AlRhO$_{2}$ (space group R$\bar{3}$m, #166); r2SCAN; modulus of rigidity (G) 131 GPa; Young's modulus 329 GPa
Ni$_{8}$Cu$_{3}$Ga$_{4}$Ge$_{2}$Si$_{2}$ (space group Amm2, #38); r2SCAN; modulus of rigidity (G) 68 GPa; Young's modulus 178 GPa
NaHf$_{5}$Ti$_{2}$Si$_{7}$Te$_{7}$ (space group Cc, #9); r2SCAN; modulus of rigidity (G) 19 GPa; Young's modulus 48 GPa
HfMo$_{2}$N$_{4}$ (space group Pnnm, #58); r2SCAN; modulus of rigidity (G) 179 GPa; Young's modulus 438 GPa
BaSnO$_{3}$ (space group P6$_{3}$/mmc, #194); r2SCAN; modulus of rigidity (G) 85 GPa; Young's modulus 213 GPa; vs observed: BaSnO3 (Pm-3m): Young's modulus = 244 GPa (powder, ultrasonic pulse-echo); BaSnO3 (cubic, Pm-3m): shear modulus = 99.9 GPa (ceramic)
Ta$_{2}$C (space group Cmce, #64); r2SCAN; modulus of rigidity (G) 116 GPa; Young's modulus 304 GPa
BaCu$_{2}$SnSe$_{4}$ (space group P3$_{1}$21, #152); r2SCAN+rVV10; modulus of rigidity (G) 23 GPa; Young's modulus 59 GPa
Rh$_{2}$In$_{3}$Sb (space group Fmm2, #42); r2SCAN; modulus of rigidity (G) 45 GPa; Young's modulus 118 GPa
InV5O8 (space group C2/m); r2SCAN; modulus of rigidity (G) 26 GPa; Young's modulus 65 GPa
Li$_{24}$MgZn$_{7}$P$_{4}$ (space group P3m1, #156); r2SCAN; modulus of rigidity (G) 26 GPa; Young's modulus 64 GPa
GaRhV$_{2}$O$_{8}$ (space group C2/m, #12); r2SCAN+U; modulus of rigidity (G) 60 GPa; Young's modulus 153 GPa
La$_{2}$Ag$_{2}$Sn$_{3}$ (space group Cmcm, #63); r2SCAN; modulus of rigidity (G) 39 GPa; Young's modulus 98 GPa
Y4HfN5 (space group R-3m); r2SCAN; modulus of rigidity (G) 140 GPa; Young's modulus 338 GPa
Li8MgNi (space group P4mm); r2SCAN; modulus of rigidity (G) 9 GPa; Young's modulus 24 GPa
Zn$_{8}$SnS$_{8}$Cl$_{4}$ (space group P$\bar{4}$2m, #111); r2SCAN+rVV10; modulus of rigidity (G) 20 GPa; Young's modulus 51 GPa
Ba$_{3}$Sc$_{8}$In$_{3}$S$_{16}$ (space group R$\bar{3}$m, #166); r2SCAN+rVV10; modulus of rigidity (G) 32 GPa; Young's modulus 79 GPa
CuGeAsTe (space group P$\bar{3}$m1, #164); r2SCAN+rVV10; modulus of rigidity (G) 14 GPa; Young's modulus 38 GPa
Dy$_{2}$CrO$_{6}$ (space group C2/c, #15); r2SCAN; modulus of rigidity (G) 39 GPa; Young's modulus 105 GPa
SnO(SO$_{4}$) (space group C2/c, #15); r2SCAN; modulus of rigidity (G) 39 GPa; Young's modulus 100 GPa
LiCd$_{3}$InS$_{5}$ (space group Pm, #6); r2SCAN+rVV10; modulus of rigidity (G) 15 GPa; Young's modulus 41 GPa
Th$_{2}$NiPtSn$_{2}$ (space group P$\bar{4}$m2, #115); r2SCAN+rVV10; modulus of rigidity (G) 50 GPa; Young's modulus 132 GPa
KNaLa$_{2}$V$_{2}$O$_{8}$ (space group P2$_{1}$/m, #11); r2SCAN; modulus of rigidity (G) 48 GPa; Young's modulus 124 GPa
chalcopyrite MgGeP$_{2}$; r2SCAN; modulus of rigidity (G) 35 GPa; Young's modulus 90 GPa
Na$_{6}$Hf$_{6}$Ta$_{15}$N$_{28}$ (space group P$\bar{3}$, #147); r2SCAN; modulus of rigidity (G) 109 GPa; Young's modulus 272 GPa